| compound | symmetry | case | theory | remark | volume [Å³/atom] | measured |
|---|---|---|---|---|---|---|
| hexagonal KZnInH6 | #187 | - | MACE-MPA-0 (machine-learned potential) | - | 15.9 | - |
| tetragonal NiO | #131 | -1% axial strain in the [100] direction | DFT (PBEsol) | - | 9.5 | unstrained NiO (Fm-3m): volume 9.12 Å³/atom (diffraction) |
| rhombohedral Ti7NbC4 | #160 | +1.2% equibiaxial strain in (10-10) | PET-MAD-S 1.6 (machine-learned potential) | - | 13.5 | - |
| orthorhombic Pb3SSe2 | #71 | - | DFT (PBE) | - | 29.1 | - |
| orthorhombic ZnHgSeTe | #25 | -1% equibiaxial strain in (100) | DFT (PBE) | - | 29.6 | - |
| orthorhombic GeBi2Se2Te2 | #44 | under 2 GPa pressure | DFT (PBE) | - | 31.0 | - |
| tetragonal Sr2NbSnO6 | #123 | - | MACE-MPA-0 (machine-learned potential) | - | 13.9 | - |
| TaNb3N4 | Pm | +0.5% uniaxial strain along [010] | PET-OMat-S (machine-learned potential) | - | 13.3 | - |
| WTi3S3Se5 | Pm | - | PBE+D3(BJ) | - | 19.7 | - |
| tetragonal MoAs2 | #139 | - | r2SCAN+rVV10 | - | 16.0 | MoAs2 (C2): volume 16.77 Å³/atom (diffraction) |
| Ca3LaPb8 | P-4m2 | - | r2SCAN meta-GGA | - | 33.7 | - |
| Ta2WCo9 | R3m | - | MACE-MPA-0 (machine-learned potential) | - | 12.0 | - |
| CdI2-type PtSe2 | - | - | r2SCAN+rVV10 | doubtful: it relaxed to a cell whose proportions differ from the given one's by over 8% | 21.3 | volume 20.18 Å³/atom (diffraction) |
| trigonal KNaBr2 | #164 | - | DFT (PBEsol) | - | 30.3 | - |
| LaYAl2O6 | P-3m1 | - | DFT (PBEsol) | - | 12.5 | - |
| orthorhombic Ta2NbWMo2 | #35 | - | SevenNet-l3i5 (machine-learned potential) | - | 17.0 | - |